Measurements on unstrained ZnO (P63mc) find a volume of 11.90 Å³/atom (298 K, diffraction). At the r²SCAN level, ZnO [F-43m] (-0.8% biaxial strain in the (110) plane) shows an atomic volume of 11.8 Å3/atom.
At the PBEsol level, InLi₆Sn [P6̄m2, hexagonal] shows a lowest zone-center optical phonon frequency (negative if imaginary) of 45.09 cm-1, a phonon contribution to the basal-plane electrical resistivity at 300 K of 37.81 uOhm cm, a ρc (phonon-limited, 300 K) of 27.55 uOhm cm, an electron-phonon coupling strength λ of 0.717 and an average distance an electron travels between collisions at 300 K of 4.839 nm.
According to r²SCAN, AlInMg₂Sr [I4mm, tetragonal] has a phonon contribution to the basal-plane electrical resistivity at 300 K of 18.21 uOhm cm, a ρc (phonon-limited, 300 K) of 16.54 uOhm cm, an electron-phonon coupling strength λ of 0.388 and an average distance an electron travels between collisions at 300 K of 9.452 nm.
According to DSH+SOC, Pb₅S₂Se₃ [I4/mmm, tetragonal] (+1.5% equibiaxial strain in (001)) has a calculated VBM–CBM gap of 0.26 eV.